Calculated properties

formula	space group	case	method	remark	result	experiment
Ge6S3SeTe2	Pm	neutral Te on the Se site, 48-atom cell, from the pure elements	DFT (LDA)	doubtful: it includes the strain energy of another functional's geometry	E_form 0.4 eV	-
Hf4Ru3Ir (100) surface	I4/mmm	9.1 Å film	DFT-PBEsol	-	workfunction 4.5 eV	-
SrHf3N4	P6_3/mmc	N-site As (6-fold site), 1 in 24	DFT-PBEsol	-	N(E) within ~0.4 eV of E_F 0.233 states/eV per atom	-
SrCa5Se6	C2/m	-	PET-OMat-S+D3(BJ) (machine-learned potential)	-	volume 26 A^3/atom	-
HgZnC4N4Se4	P1	neutral N vacancy, 28-atom cell	hybrid DFT (HSE06)	-	average displacement of first-nearest-neighbor atoms away from the defect site -0.768 angstrom; maximum host-atom displacement 0.881 angstrom	-
Cd4HgS3Te2	Cm	(010) surface, 6.5 Å film	SCAN+rVV10	-	calculated lowest direct bandgap 1.675 eV	-
CaLa2Zn	Immm	-	PET-OMat-S (machine-learned potential)	without LO-TO splitting	highest-frequency Γ mode without LO–TO splitting 138 cm⁻¹	-
YBiO3	R3c	Br substituting for O, 8.33% Br	DFT (r2SCAN)	-	net spin magnetisation per cell 0.998 Bohr magnetons; largest single-site spin moment (m_max) 0.385 Bohr magnetons	-
Cu3Ge	I4/mmm	(100) surface, 11.0 Å film	hybrid DFT (HSE06)	doubtful	N(E) within ~0.2 eV of E_F 0.203 states/eV per atom	-
MoP	P3m1	Mo-site Y, 1 in 18	PET-MAD-S 1.6 (machine-learned potential)	-	energy of substitution 0.0 eV	-
K2OsBr6 (110) surface	C2/m	5.9 Å film	DFT (r2SCAN)	-	CBM depth below vacuum 5.1 eV	-
ZnSiN2	R3m	neutral interstitial Zn, 28-atom cell, from the pure elements	PBEsol+D3(BJ)	doubtful: it includes the strain energy of another functional's geometry	E_form 4.7 eV	-
La2Ir4GeAs3	P-4m2	-	DFT (r2SCAN)	-	N(E) within ~0.4 eV of E_F 0.500 states/eV per atom	-
La4AsTe3	R-3m	neutral La vacancy (next to 3 As and 3 Te), 32-atom cell, from the pure elements	DFT-PBEsol	-	E_form 3.4 eV	-
RhNi3 (111) surface	Pm-3m	6.2 Å film	PBEsol+DMFT	-	largest long-lived d-shell local moment in the paramagnetic state 0.436 Bohr magnetons; max. instantaneous d moment 1.236 Bohr magnetons; quasiparticle mass renormalisation 2.144	-
SrAuSn	P-6m2	-	DFT-PBEsol	-	calculated electronic band gap 0.0 eV	-
Ga3AlP2Sb2	P3m1	-	PET-OMAD-S (machine-learned potential)	-	bulk elastic modulus 60 GPa	-
Pt2SSe3	P3m1	-	rev-vdW-DF2	-	N(E) within ~0.4 eV of E_F 0.269 states/eV per atom	-
Nb3Au2	I4/mmm	-	HSE12	-	N(E) within ~0.4 eV of E_F 0.451 states/eV per atom	-
Zr2TiGeO8	Imm2	(010) surface, 9.9 Å film	HISS	-	CBM depth below vacuum 4.6 eV	-
Zr4NiAg	P4/mcc	-	EAM (force field)	-	volume 20 A^3/atom	-
NbS	P-3m1	Nb-site Pd, 1 in 18	GFN1-xTB (tight binding)	-	N(E) within ~0.4 eV of E_F 1.536 states/eV per atom	-
La2Au4Ag3	-	(001)-oriented film, about 7 Å thick (on the ordered crystal's own axes), with Zn for the outermost Au	DFT (r2SCAN)	-	workfunction 3.6 eV	-
Ca3TaN3	Cmcm	-	DFT (r2SCAN)	-	volume 17 A^3/atom	-
Cd2HgTe3 (010) surface	Imm2	20.7 Å film	hybrid DFT (HSE06)	-	surface formation energy 0.2 J/m2	-
Ba2V2O7 (110) surface	C2/m	12.3 Å film	HSE12s	-	calculated lowest direct bandgap 5.377 eV	bulk Ba2V2O7 (P-1): band gap 3.09 eV (powder, UV-visible absorption edge)
Cu3AgAl3	P1	-	SOGGA	-	calculated electronic band gap 0.0 eV	-
V2Al	I4/mmm	neutral B interstitial, 27-atom cell, Al-rich	hybrid DFT (HSE06)	doubtful: it includes the strain energy of another functional's geometry	E_form 0.7 eV	-
Cu2SnCl6	R3	-	HSE06+D3(BJ)	-	calculated width of the largest electronic gap close to E_F 2.526 eV; calculated E_gap (HOMO-LUMO) 2.219 eV	-
Rb2ZrBr6	Fm-3m	-	DFT-PBEsol	-	calculated electronic band gap 2.6 eV	-
delafossite PdCoO2	R-3m	Co-site Bi, 14.3% Bi	DFT-PBEsol	-	N(E) within ~0.4 eV of E_F 0.424 states/eV per atom	-
AgGaTe2	I-42d	Ge substituting for Ga, 1 in 8	hybrid DFT (HSE06)	-	calculated width of the largest electronic gap close to E_F 0.533 eV; calculated E_gap (HOMO-LUMO) 0.000 eV	undoped AgGaTe2 (I-42d): band gap 1.32 eV